Calculated properties

Within DFT-r2SCAN, CrRbSe2 in No. 119 (remark: without LO-TO splitting) is found to have a maximum zone-center phonon frequency (no LO-TO splitting) of 258 cm-1.
HfTiSi2 in No. 26 was studied in DFT-r2SCAN, where its mass per unit volume equals 7.366 g/cm³, its average nearest-neighbor distance equals 2.525 Å, its lattice parameter a equals 3.704 Å, its b equals 5.122 Å, its c lattice constant equals 6.715 Å and its mean bond length between the Hf site and its 7 nearest neighbours equals 2.695 Å.
Pt5TiP in No. 123 (shear strain of +1.5% between the [110] and [001] directions) was studied in MACE-MPA-0 (machine-learned potential) (remark: without LO-TO splitting), where its maximum zone-center phonon frequency (no LO-TO splitting) equals 317 cm-1.
Within DFT (LDA), GaGeP in No. 156 is found to have a mh* (harmonic average over directions) of 0.125 mₑ.
Within DFT-PBEsol, Nb3ZrN4 in No. 221 (remark: doubtful: the cell and its end members may not have kept one structure) is found to have a mixing enthalpy with respect to Fm-3m ZrN and Fm-3m NbN of 13.79 meV/atom.
Within DFT-r2SCAN, Cd3SnS2Se2 in Cmmm is found to have a computed band-gap energy of 0.00 eV.
Within PET-OMat-S (machine-learned potential), MoPt3 in Pmmn (+0.8% biaxial strain in the (100) plane) is found to have a lowest ω_opt(Γ) (< 0 if imaginary) of 67.40 cm-1.
GaAu2Sb in No. 166 was studied in DFT-HSE06, where its ΔHf equals -0.03 eV atom⁻¹.
Within DFT-PBEsol, Ga2Au2HfLa in No. 187 is found to have a bulk modulus B0 of 108 GPa.
IrScLiSb in No. 216 was studied in vdW-DF3-opt1, where its effective mass of electrons equals 0.45 mₑ.
Within vdW-DF3-opt1, LaBr2 in No. 160 (remark: doubtful: the average over energy may be far from the value at the Fermi level itself, and can even change the other way) is found to have a D(E) averaged from about 0.2 eV below to about 0.2 eV above EF of 1.464 states/eV per atom.
PtBaAs2 in No. 10 was studied in MACE-MPA-0 (machine-learned potential), where its bulk modulus B0 equals 52 GPa.
Within DFT-HSE06, InTl3K2Br6 in No. 5 (ε_biax = +0.5% in the (001) plane) is found to have a computed lowest direct bandgap of 3.300 eV.
Within DFT-r2SCAN, trirutile-type Ta2MgO6 (-0.8% axial strain in the [110] direction) is found to have an average volume per atom of 11.3 Å^3/atom. In experiments on unstrained Ta2MgO6 (P42/mnm), the volume is 11.38 Å³/atom (diffraction).
Au3FrS2 in No. 164 was studied in DFT-HSE06, where its computed lowest direct bandgap equals 3.224 eV.
Cu2RuTa in No. 139 was studied in DFT-HSE06 (remark: doubtful: it includes the strain energy of another functional's geometry), where its ΔHf equals -0.12 eV atom⁻¹.
Within DFT-HSE06, Mg2Be2SeTe3 in No. 160 is found to have a ΔHf of -0.81 eV atom⁻¹.
Within PET-OMat-S (machine-learned potential), WLaN2 in No. 123 is found to have a bulk modulus B0 of 169 GPa.
Within DFT-r2SCAN, ScAgS2 in No. 122 is found to have an average volume per atom of 24.2 Å^3/atom.
Within AM05, Sr6Bi3IBr2 in C2/m is found to have a computed lowest direct bandgap of 0.736 eV.
Within MS2, TaTiK2O6 in No. 225 is found to have a computed band-gap energy of 0.00 eV.
Cs2Rb2BeAsP in R3m was studied in DFT-HSE06, where its bulk modulus B0 equals 15 GPa.
Within DFT-HSE06, L10 PdMn in No. 123 (+1% axial strain in the [001] direction) is found to have a computed band-gap energy of 0.00 eV.
Within LDA+U, CuSeO3 in P-1 (at 8 GPa) (remark: not the ground state) is found to have a net magnetic moment μ of 0.20 Bohr magnetons per atom. Measurements on CuSeO3 (Pnma) at ambient pressure find a saturation moment per atom of 0.14 μB (powder, magnetometry).
PtFeRe in No. 156 was studied in PET-OMat-S (machine-learned potential) (remark: not the ground state), where its average volume per atom equals 14.1 Å^3/atom.
Within DFT (LDA), SrHe2TiF6 in Fm-3m (on the lattice of CaHe2TiF6) is found to have a lowest ω_opt(Γ) (< 0 if imaginary) of -114.1 cm-1, an orientationally averaged electronic relative permittivity εr,∞ of 2.255, a long-wavelength refractive index n∞ averaged over polarisation directions of 1.502 and a refractive index difference ne − no of 0.000.
AuMnTiHf in No. 99 was studied in DFT-PBEsol, where its bulk modulus B0 equals 170 GPa.
Ga5InNPSb4 in No. 25 was studied in MACE-MPA-0 (machine-learned potential), where its lowest ω_opt(Γ) (< 0 if imaginary) equals 43.49 cm-1.
Ni2CoPtSi2 in No. 99 was studied in PET-OMat-S (machine-learned potential), where its ΔHf equals -0.52 eV atom⁻¹.
Within r2SCAN+rVV10, HfRhCo4 in F-43m is found to have a ΔHf of -0.29 eV atom⁻¹.
Pb2SeTe in No. 59 was studied in DFT-HSE06, where its computed band-gap energy equals 0.40 eV. When PbSe0.5Te0.5 (alloy, Fm-3m) is measured, the band gap is 0.3 eV (300 K, optical gap).
CdZn2Pd3Mg3Ba3 in No. 8 was studied in BEEF-vdW, where its ΔHf equals -0.45 eV atom⁻¹.